Calculated properties

1. CdHg2Te3 (Imm2), -2% biaxial strain in the (010) plane: PBE computed electronic band gap 0.00 eV
2. MoSiC₂ (P3m1, #156), +4.5% biaxial strain in the (11-20) plane: LDA computed electronic band gap 0.00 eV
3. GaAlNP (Pmm2), -2% biaxial strain in the (001) plane: LDA computed electronic band gap 0.00 eV
4. Ge₂BiSbTe₅ (R3m, #160), at 6 GPa: LDA (VWN) computed electronic band gap 0.00 eV
5. cubic CdO2 (Pa-3): PBE computed electronic band gap 1.37 eV
6. WAl2B2 (Imm2): HSE06 (remark: doubtful: the k-points may have missed a band edge, or a crossing of bands) computed electronic band gap 0.43 eV
7. Sn3C2Ge (P3m1): r2SCAN computed electronic band gap 0.00 eV
8. FeCo₃S₈ (R3̄, #148), -2% biaxial strain in the (0001) plane: PBE computed electronic band gap 0.00 eV
9. PbBiO2Cl (Cmcm): HSE06 computed electronic band gap 3.10 eV; vs measured: optical gap = 2.45 eV (at an unstated temperature, by diffuse reflectance, on a powder)
10. In₂AlP₂As (P3m1, #156), -3% biaxial strain in the (0001) plane: HSE06@PBE computed electronic band gap 1.59 eV
11. LiGaW2O8 (P2/c), +4.5% shear strain between [001] and [010]: PBEsol0 (remark: doubtful: the step to a band edge, which was taken from another method's bands, may not hold here) computed electronic band gap 5.42 eV
12. Zr2Au (I4/mmm): PBEsol computed electronic band gap 0.00 eV